First-principles data

When MgPt₂Zn₂Ga₂ (#166) is calculated with DFT (r2SCAN), the cell volume per atom is 15.9 Å³/atom.
When TiMn4Pt15 (P4/mmm) is calculated with DFT (r2SCAN), the cell volume per atom is 15.0 Å³/atom.
When K₄NpO₅ (#2) is calculated with DFT (r2SCAN), the cell volume per atom is 17.7 Å³/atom.
We ran DFT (r2SCAN) on VBO4 (P-1) and found that its cell volume per atom is 11.8 Å³/atom.
When La8Ag2Sn (C2/m) is calculated with DFT (r2SCAN), the cell volume per atom is 32.2 Å³/atom.
We ran r²SCAN+U+rVV10 on Cs₃CoCl₅ (#140) and found that its cell volume per atom is 33.1 Å³/atom. As measured, it has a volume of 32.97 Å³/atom (diffraction).
We ran DFT (r2SCAN) on La3Ni2In3 (C2/m) and found that its cell volume per atom is 25.0 Å³/atom.
When KInW₂O₈ (#164) is calculated with DFT (r2SCAN), the cell volume per atom is 17.8 Å³/atom. Experiment gives KInW2O8 (P-3c1) a volume of 17.56 Å³/atom (diffraction).
We ran r²SCAN+U on CuIrAsO₆ (#15) and found that its cell volume per atom is 10.5 Å³/atom.
When AgCuSn₂S₄ (#42) is calculated with DFT (r2SCAN), the cell volume per atom is 22.8 Å³/atom.
When Fe4Ni5Pt (C2/m) is calculated with DFT (r2SCAN), the cell volume per atom is 11.6 Å³/atom.
We ran r²SCAN+rVV10 on Cs₃Rb(TeO₃)₂ (#164) and found that its cell volume per atom is 24.8 Å³/atom.
We ran DFT (r2SCAN) on LaGaGe (#109) and found that its cell volume per atom is 23.4 Å³/atom.
We ran DFT (r2SCAN) on Mg₆Rh₅Zn (#71) and found that its cell volume per atom is 15.0 Å³/atom.
We ran DFT (r2SCAN) on Zr₂NbRu₃ (#65) and found that its cell volume per atom is 16.8 Å³/atom.
We ran DFT (r2SCAN) on TaSb₂ (#12) and found that its cell volume per atom is 22.7 Å³/atom.
We ran DFT (r2SCAN) on Ti4SnC3 (P63/mmc) and found that its cell volume per atom is 12.5 Å³/atom.
When MnCoZn₂ (#139) is calculated with DFT (r2SCAN), the cell volume per atom is 12.8 Å³/atom.
We ran DFT (r2SCAN) on Ba2SrPt4Sn3 (P-4m2) and found that its cell volume per atom is 25.7 Å³/atom.
We ran DFT (r2SCAN) on Na3Cu(CO3)(PO4) (P21/m) and found that its cell volume per atom is 11.4 Å³/atom. As measured, it has a volume of 11.52 Å³/atom (300 K, diffraction).
We ran DFT (r2SCAN) on Sc₄RhGe₈ (#25) and found that its cell volume per atom is 18.2 Å³/atom.
When BaSnSb₂ (#140) is calculated with r²SCAN+rVV10, the cell volume per atom is 33.5 Å³/atom.
We ran DFT (r2SCAN) on Rb₂SnO₃ (#63) and found that its cell volume per atom is 19.1 Å³/atom.
We ran r²SCAN+U on NaWF₅ (#15) and found that its cell volume per atom is 15.4 Å³/atom.
When MgSO₃ (#62) is calculated with DFT (r2SCAN), the cell volume per atom is 12.7 Å³/atom.
We ran r²SCAN+rVV10 on SrLaBi (#139) and found that its cell volume per atom is 36.1 Å³/atom.
When CsRhMo₂O₈ (#164) is calculated with DFT (r2SCAN), the cell volume per atom is 18.9 Å³/atom.
We ran DFT (r2SCAN) on Rb₃K₂TlF₆ (#12) and found that its cell volume per atom is 21.0 Å³/atom.
When Cs₂MoI₄Cl₂ (#2) is calculated with r²SCAN+U+rVV10, the cell volume per atom is 37.8 Å³/atom.
We ran r²SCAN+U on VP₄O₁₂ (#60) and found that its cell volume per atom is 13.7 Å³/atom.
We ran r²SCAN+rVV10 on CsKZnCl4 (P21/m) and found that its cell volume per atom is 29.3 Å³/atom.
When Na₂Cu₂Se₃ (#12) is calculated with DFT (r2SCAN), the cell volume per atom is 20.6 Å³/atom.